Simulation summary

In the lab, bulk ClKO3 (P21/m) shows a band gap of 8.0 eV (reflection and photoemission yield spectra). HSE06@PBE gives the (010) facet of monoclinic ClKO3 (11.2 Å thin film) a calculated minimum direct band gap of 6.980 eV.
GGA-PBEsol gives CoAl7 (P2/m) a wavenumber of the lowest-lying optical phonon at the Brillouin zone centre (negative if imaginary) of 38.90 cm⁻¹.